Calculated properties

With SevenNet-l3i5 (machine-learned potential), we obtain for monoclinic YSc4Al3N8 in Pm a formation energy of -1.51 eV per atom.
Calculations on orthorhombic TiAl2 in Cmmm with PW91 (remark: doubtful: it includes the strain energy of another functional's geometry) yield a formation energy of -0.43 eV per atom.
Calculations on hexagonal LaCl3 in P63/m with vdW-DF-cx yield a formation energy of -2.67 eV per atom. As measured, it has a formation enthalpy of -263.6 kcal/mol, or -2.858 eV/atom (298 K).
Calculations on cubic PbSiO3 in Pm-3m with MS2 (remark: doubtful: it includes the strain energy of another functional's geometry) yield a formation energy of -1.97 eV per atom. Experimentally, PbSiO3 (phase not stated) has a formation enthalpy of -1145 kJ/mol (298 K).
Calculations on tetragonal AgO4I in I-42m with DFT (PBEsol) (remark: doubtful) yield a formation energy of -0.11 eV per atom.
Calculations on antifluorite Li2Se with PET-OMat-S (machine-learned potential) yield a formation energy of -1.27 eV per atom. Experiment gives it a formation enthalpy of -425.8 kJ/mol (electrochemistry and calorimetry).
Calculations on tetragonal CoCu2 in I4/mmm with SevenNet-l3i5 (machine-learned potential) yield a formation energy of 0.10 eV per atom.
Calculations on a sheet of Si3GeC4 with PET-MAD-S 1.6 (machine-learned potential) yield a formation energy of 0.37 eV per atom.
With DFT (r2SCAN), we obtain for Ga3AsP2O12 in C2 a formation energy of -2.12 eV per atom.
Calculations on monoclinic Ga2AlBP4 in Cm with vdW-DF-cx (remark: doubtful: it includes the strain energy of another functional's geometry) yield a formation energy of -0.32 eV per atom.
Calculations on monoclinic AlInB4N3P3 in Cm with DFT (PBEsol) yield a formation energy of -0.26 eV per atom.
With optB88-vdW, we obtain for orthorhombic MnFe3 in Cmmm a formation energy of 0.04 eV per atom.